Compound; Space group; Case; Theory; Remark; Result; measured
Na3BrI2; P1; ordered, space group Cm, 56% unlike pairs; DFT-PBEsol; -; calculated E_gap 3.60 eV; -
CrRh3; Pm-3m; spins tetrahedral; DFT-HSE06; -; "density of states within about 0.4 eV of the Fermi energy 0.718 states/eV per atom; largest local spin magnetic moment μ_spin 2.947 μ_B"; -
Sc5Cu4Al; P4/mmm; -; DFT-r2SCAN; -; "lattice parameter along the a axis 3.241 Å; cell parameter along the c axis 16.62 Å; crystallographic density Dx 4.812 g/cm3; average nearest-neighbor distance 2.807 Å"; -
Ba2PbBi2; Cmc21; -; DFT-r2SCAN; -; electron effective mass 0.44 mₑ; -
Sc6AsN5; P31m; (0001) biaxial strain, ε = +0.5%; DFT (LDA); doubtful: it relaxed to a cell whose proportions differ from the given one's by over 8%; "elastic strain energy 0.099 meV atom⁻¹; mean in-plane stress σ∥ (positive = tensile) 0.242 GPa"; -
Zn2TeSe; P-4m2; -; LAK; -; direction-averaged hole mass mh (harmonic mean) 0.284 mₑ; -
C3H3N7O3; P-1; (100) biaxial strain, ε = +0.8%; HSE06+D3; -; atomic volume 11.1 Å^3/atom; unstrained C3H3N7O3 (P-1): volume = 10.86 Å³/atom (150 K, diffraction)
MgCdHg2Te4; I-42m; -; optB88-vdW; -; atomic volume 35.9 Å^3/atom; -
Ba4NiBiO8; Cmmm; uniaxial [001] strain of +4.5%, laterally clamped; DFT-r2SCAN; -; "average nearest-neighbor distance 2.226 Å; shortest center-to-vertex distance in the O coordination polyhedron 1.954 Å; d_max from O to its first coordination shell 2.175 Å"; -
K2MgZrSe3S; C2/m; ordered, space group C2/m, 50% unlike pairs; PET-OMat-S (machine-learned potential); -; atomic volume 26.1 Å^3/atom; -
C7H4NiO2S7; C2/c; under 1 GPa pressure; TASK; doubtful; direction-averaged hole mass mh (harmonic mean) 6.226 mₑ; -
GaAlO3; P2/m; -; DFT-r2SCAN; -; electron effective mass 0.41 mₑ; -